Computed values

Formula & Space group & System & Method & Remark & Result & experiment \\
\hline
AgZnAlS$_3$ & Cm & - & DFT-r2SCAN & without LO-TO splitting & highest zone-center phonon 479 cm⁻¹ & - \\
copper metasilicate & Pmma & under biaxial strain of +1% in the (001) plane, other dimensions fixed & DFT (LDA) & not the ground state & magnetic moment 0.20 μB per atom & - \\
Mn$_4$CP & I422 & same cell size and shape as Mn$_4$BC & MS-B86bl & - & density of states within about 0.2 eV of the Fermi level 0.849 states/eV per atom; spin polarisation near the Fermi level 24.86 %; largest spin moment on one atom 0.687 μB & - \\
SnGe$_3$ & P3m1 & uniaxial strain ∥ [11$\bar{2}$0]: -3% & DFT-r2SCAN & - & density of states within about 0.2 eV of the Fermi level 0.059 states/eV per atom; energy relative to the unstrained cell 8.387 meV/atom; uniaxial stress, positive in tension -3.365 GPa & - \\
TiCoPtCu & F-43m & - & HISS & - & theoretical band gap 0.00 eV & - \\
TeSe$_2$ & C2 & uniaxial strain ∥ [010]: -1.6% & r²SCAN+D3(BJ) & - & lowest optical phonon at the zone centre (negative if imaginary) 104.5 cm⁻¹ & - \\
gamma-germanium(IV) nitride & Fd$\bar{3}$m & under 2.5 GPa & DFT-r2SCAN & without LO-TO splitting & highest zone-center phonon 867 cm⁻¹ & Ge3N4 (Fd-3m) at ambient pressure: highest zone-centre phonon = 856 cm⁻¹ (powder, Raman spectroscopy) \\
KAgAlF6 & C2 & - & DFT (LDA) & - & density of states within about 0.2 eV of the Fermi level 0.911 states/eV per atom & - \\
Y$_6$MoO$_{12}$ & R$\bar{3}$ & - & r²SCAN+D3(BJ) & - & theoretical smallest direct gap 2.702 eV & - \\
Sc$_2$GeTe & R$\bar{3}$m & - & PET-OMat-S (machine-learned potential) & without LO-TO splitting & highest zone-center phonon 243 cm⁻¹ & - \\
arsenic selenide & P$\bar{3}$m1 & - & r²SCAN+D4 & - & theoretical band gap 0.68 eV & As2Se3 (amorphous): optical gap = 1.8 eV (bulk glass) \\
Zr$_2$NbNi$_2$ & Immm & - & DFT-PBEsol & - & volume 16.8 Å³ per atom & - \\
Ca4Ag3AuSb4 & Imm2 & - & SevenNet-l3i5 (machine-learned potential) & - & volume 26.1 Å³ per atom & - \\
InGa$_2$P$_3$ & C222$_1$ & - & r²SCAN+rVV10 & doubtful: it includes the strain energy of another functional's geometry & formation energy -0.44 eV per atom & - \\
HgGeF6 & R-3m & on the lattice of HgHfF6 & DD-RSH-CAM & - & theoretical smallest direct gap 8.365 eV & - \\
CsTl$_2$InBr$_4$ & P2/m & - & DFT-r2SCAN & - & mean distance from the Cs site to its 6 nearest neighbours 3.520 Å & - \\
TaWIr6 & P4/mmm & - & DFT (LDA) & - & volume 14.3 Å³ per atom & - \\
copper selenophosphate & P$\bar{4}$3m & - & rSCAN & - & volume 20.6 Å³ per atom & Cu3PSe4 (Pmn21): volume = 20.39 Å³/atom (diffraction) \\
Sc$_2$GaAlN$_4$ & P2/m & - & evGW@r²SCAN & - & theoretical smallest direct gap 2.717 eV & - \\
Mg7In & Fm-3m & - & AM05 & - & density of states within about 0.2 eV of the Fermi level 0.421 states/eV per atom & - \\
WTiC$_2$ & P31m & - & PET-OMat-S (machine-learned potential) & - & elastic constant C44 112.9 GPa; Poisson's ratio (Hill average) 0.309; longitudinal speed of sound in a polycrystal 6.301 km/s; transverse speed of sound in a polycrystal 3.310 km/s; elastic Debye temperature 491.1 K & - \\
ScGaN$_2$ & Cm & uniaxial strain ∥ [010]: +2% & DFT-r2SCAN & - & volume 12.6 Å³ per atom & - \\
Sr$_2$K$_2$AsPO$_8$ & Amm2 & same cell size and shape as Sr$_2$Ag$_2$AsPO$_8$ & DFT-r2SCAN & - & theoretical smallest direct gap 4.996 eV & - \\
In$_2$GaSbAs$_2$ & I$\bar{4}$m2 & - & DFT-HSE06 & doubtful: the gap is so narrow that the bands may be inverted & electron effective mass 0.02 electron masses & - \\